## Ta<sub>4</sub>AlC<sub>3</sub> MAX phase, ε<sub>biax</sub> = -1.2% in the (0001) plane
r²SCAN results
mean atomic volume: 12.6 Å^3/atom
experiment: unstrained Ta4AlC3 (P63/mmc): volume 12.64 Å³/atom (293 K, diffraction)

## AgInTe2 (space group R3m), -0.8% biaxial strain in the (11-20) plane
GGA-PBE results
mean atomic volume: 35.1 Å^3/atom
experiment: unstrained AgInTe2 (I-42d): volume 33.02 Å³/atom (diffraction)

## eta-Fe<sub>5</sub>Si<sub>3</sub>, ε<sub>biax</sub> = +2% in the (0001) plane
GGA-PBE results
mean atomic volume: 11.7 Å^3/atom
experiment: unstrained Fe5Si3 (P63/mcm): volume 11.58 Å³/atom (diffraction)

## 8H-zinc monosulfide (space group P6<sub>3</sub>mc, no. 186), ε<sub>biax</sub> = -2% in the (0001) plane
PET-OMAD-S (machine-learned potential) results
mean atomic volume: 18.7 Å^3/atom
experiment: unstrained ZnS (8-layer polytype, P63mc): volume 19.71 Å³/atom (diffraction)

## Mn3Fe4Co (space group C2/m), +2% uniaxial strain along [100]
MEAM (force field) results
mean atomic volume: 11.9 Å^3/atom

## Ta<sub>3</sub>WC<sub>4</sub> (space group R-3m, no. 166), pressure: 5 GPa
PET-OMAD-S (machine-learned potential) results
mean atomic volume: 10.6 Å^3/atom

## K<sub>2</sub>W<sub>3</sub>O<sub>9</sub> (space group P-3m1, no. 164)
GGA-PBEsol results
mean atomic volume: 12.6 Å^3/atom

## BaSrFeBiSe6 (space group F-43m), at 1.5 GPa
GGA-PBE results
mean atomic volume: 27.7 Å^3/atom

## Ruddlesden-Popper Sr<sub>2</sub>ZrO<sub>4</sub>, +1% strain applied along the [110] axis
GGA-PBEsol results
mean atomic volume: 15.3 Å^3/atom

## SbTaP2I2 (space group No. 187), at 0.5 GPa
PBE+D3(BJ) results
mean atomic volume: 26.1 Å^3/atom

## ScAlO3 (space group I4/mcm), at 16 GPa
rigid-ion Morse (force field) results
mean atomic volume: 9.1 Å^3/atom
experiment: ScAlO3 (Pnma) at ambient pressure: volume 9.30 Å³/atom (diffraction)

## TiAl (space group R-3m)
GGA-PBE results
mean atomic volume: 16.8 Å^3/atom